According to PBE, NaLaHf2O6 (Fm-3m) (pressure: 12 GPa) has a mean atomic volume of 13.1 Å^3/atom.
According to PBEsol, an ultrathin sheet of ordered Mo0.5W0.5S2 has a calculated energy gap of 1.82 eV.
According to r2SCAN, ordered GeSe0.75Te0.25 (P4mm) has a hole eff. mass (directional harmonic avg.) of 0.086 m_0.
At the PBE level, niobium(IV) oxide (C2/m) shows a mean atomic volume of 13.7 Å^3/atom. In the lab, NbO2 (I41/a) shows a volume of 11.72 Å³/atom (diffraction).
According to PBE, Li6FeCl8 (Fm-3m) has an E_f of -1.61 eV per atom.
According to r2SCAN, Hf2V2Si3Ge (Pm) (+0.8% biaxial strain in the (001) plane) has a mean atomic volume of 15.5 Å^3/atom.
At the LDA level, ordered W0.5Mo0.5O3 (Imma) ((100) plane strained biaxially by +0.5%) shows an E(ε) − E(0) of 1.070 meV/atom and a mean in-plane stress (negative in compression) of 2.466 GPa.
According to GFN1-xTB (tight binding), SnSi5Ge6 (P3m1) (-3% biaxial strain in the (0001) plane) has an E(ε) − E(0) of 21.03 meV/atom and a mean in-plane stress (negative in compression) of -4.807 GPa.
At the PBEsol level, double perovskite dicesium sodium yttrium hexachloride shows an effective mass of electrons of 1.33 m_0.
At the PW91 level, GaSc2N3 (P-3m1) (remark: doubtful: it includes the strain energy of another functional's geometry) shows an E_f of -1.30 eV per atom.
According to PBE+U, K6PbNiO5 (P-1) has a largest atomic spin magnetic moment of 1.690 μ_B.
According to HSE06, Rb2PbZnBr6 (P4/mmm) (pressure: 1.5 GPa) has a calculated energy gap of 1.37 eV.